Calculated properties

Crystal	Symmetry	System	Functional	Remark	Result	experiment
SiGe7	Pmm2	-	LDA	-	computed band gap 0.00 eV	-
Ba2HfO4	I4/mmm, tetragonal	-	PBEsol	doubtful	density ρ 7.494 g/cm³; a-axis length 4.139 Å; ⟨dNN⟩ (Hf site, 6-fold coordination) 2.077 Å	-
Ga2AlSbAs2	Cm, monoclinic	biaxially strained by -2% in the (001) plane	PBEsol	-	mh* (harmonic average over directions) 0.112 m_0; E_strain 7.641 meV per atom; mean in-plane stress σ∥ (positive = tensile) -2.471 GPa	-
Al4P2AsSb	Pmm2, orthorhombic	under 1.5 GPa pressure	PBEsol	-	computed band gap 0.41 eV	-
ThCr2Si2	I4/mmm, tetragonal	-	PET-OMat-S (machine-learned potential)	-	average volume per atom 17.2 Å³/atom	-
Ga4PAs3	R3m, rhombohedral	-	PBE	-	mh* (harmonic average over directions) 0.073 m_0	-
WTiO4	Cmmm, orthorhombic	applied [100]–[001] shear of +3.6%	PBE	-	mean distance to the closest neighbouring atom 1.986 Å; minimum first-shell distance around O 1.968 Å; longest O–X distance (X = first-shell neighbor) 2.030 Å	-
tetradymite-type Sb2SeTe2	-	biaxially strained by -1% in the (0001) plane	SevenNet-l3i5+D3(BJ) (machine-learned potential)	-	average volume per atom 29.4 Å³/atom	unstrained Sb2SeTe2 (R-3m): volume 30.32 Å³/atom (302 K, diffraction)